First-principles data

| compound | space group | theory | MLIP-relaxed volume [Å^3/atom] | E_f (MLIP energies, MLIP-relaxed geometries) [eV per atom] | machine-learned force field energy above the hull of competing phases at MLFF-optimised geometries [meV atom⁻¹] | lab value |
|---|---|---|---|---|---|---|
| SrTiTeO5 | P21/c, No. 14 | the learned potential PET-MAD, at its own relaxed structure and not DFT's | 15.24 | -2.483 | 90 | - |
| Li7O3 | Immm, No. 71 | the learned potential PET-MAD, at its own relaxed structure and not DFT's | 11.09 | -1.584 | 213 | - |
| tin diselenide (SnSe2) | C2/m, No. 12 | the learned potential PET-MAD, at its own relaxed structure and not DFT's | 34.80 | -0.343 | 72 | SnSe2 (P-3m1): volume = 25.64 Å³/atom (diffraction), formation enthalpy = -124.7 kJ/mol, or -0.4308 eV/atom (298 K) |